DFT results

Al2GaP2N (Imm2) was studied in PBEsol, where its bulk modulus K equals 107 GPa.
Within PET-OMat-S (machine-learned potential), AlGa2In3As6 (P3m1) is found to have a bulk modulus K of 52 GPa.
Within MACE-MPA-0 (machine-learned potential), TiZnAg2O4 (P-3m1) is found to have a bulk modulus K of 111 GPa.
SnSi3C2Ge2 (P3m1) was studied in PET-MAD-S 1.6 (machine-learned potential), where its bulk modulus K equals 105 GPa.
SnTiMg2O6 (R3) was studied in MACE-MPA-0 (machine-learned potential), where its bulk modulus K equals 153 GPa.
Zn5S2SeTe2 (I-4m2) was studied in LDA, where its bulk modulus K equals 78 GPa.
CaSrGe2O6 (P4/mmm) was studied in PBE, where its bulk modulus K equals 161 GPa.
ZnMn (Pm-3m) was studied in PET-OMat-S (machine-learned potential), where its bulk modulus K equals 86 GPa.
Within PET-OMat-S (machine-learned potential), ZrFe2O4 (Fd-3m) is found to have a bulk modulus K of 142 GPa.
ZnCdMg2S4 (P3m1) was studied in PET-OMAD-S+D3(BJ) (machine-learned potential), where its bulk modulus K equals 65 GPa.
Within PET-MAD-S 1.6 (machine-learned potential), YAgCs2Cl6 (P4/mmm) is found to have a bulk modulus K of 22 GPa.
Ga3InAs4 (P-4m2) was studied in PET-OMat-S+D3(BJ) (machine-learned potential), where its bulk modulus K equals 63 GPa.
ZrGeO4 (I-4m2) was studied in r2SCAN, where its bulk modulus K equals 189 GPa. Measurements on ZrGeO4 (I41/a) find a bulk modulus of 238 GPa (high-pressure angle-dispersive powder X-ray diffraction).
Within LDA, alpha-SnS is found to have a bulk modulus K of 49 GPa. In the lab, it shows a bulk modulus of 36.6 GPa (synchrotron powder XRD under pressure).
Within PBE, HgPd3 (Pm-3m) is found to have a bulk modulus K of 142 GPa.
Within PBE, InScYN3 (P3m1) is found to have a bulk modulus K of 170 GPa.
Within PBEsol, CsCl-type RuAl is found to have a bulk modulus K of 219 GPa. As measured, it has a bulk modulus of 208 GPa (polycrystal, experimental column of Table 8).
Within PBE, MgGeO3 (C2/m) is found to have a bulk modulus K of 115 GPa. As measured, MgGeO3 (ilmenite, R-3) has a bulk modulus of 187 GPa.
Within PBE, SbNbO4 (Pnna) is found to have a bulk modulus K of 72 GPa.
Within GFN1-xTB (tight binding), Al8P3As5 (R3m) is found to have a bulk modulus K of 68 GPa.
Al7Rh (Pmmm) was studied in MACE-MPA-0 (machine-learned potential), where its bulk modulus K equals 101 GPa.
NiMn2Fe (P4/mmm) was studied in PET-OMat-S (machine-learned potential) (remark: not the ground state), where its bulk modulus K equals 80 GPa.
Within PET-OMAD-S (machine-learned potential), SnAlTa6C4 (P-6m2) is found to have a bulk modulus K of 206 GPa.
Within MACE-MPA-0+D3(BJ) (machine-learned potential), cubic perovskite TiMgO3 is found to have a bulk modulus K of 174 GPa. Measurements on TiMgO3 (R-3) find a bulk modulus of 161 GPa (single crystal, high-pressure single-crystal X-ray diffraction).